{"compound": "PtCoGeSi", "space_group": "Pmc21", "system": "under uniaxial strain of -3% in the [100] direction", "method": "SevenNet-l3i5 (machine-learned potential)", "cell volume per atom [Å³ per atom]": 14.3}
{"compound": "Na2O", "space_group": "Fm-3m", "method": "PET-OMat-S+D3(BJ) (machine-learned potential)", "cell volume per atom [Å³ per atom]": 13.8, "observed": "volume 14.25 Å³/atom (diffraction)"}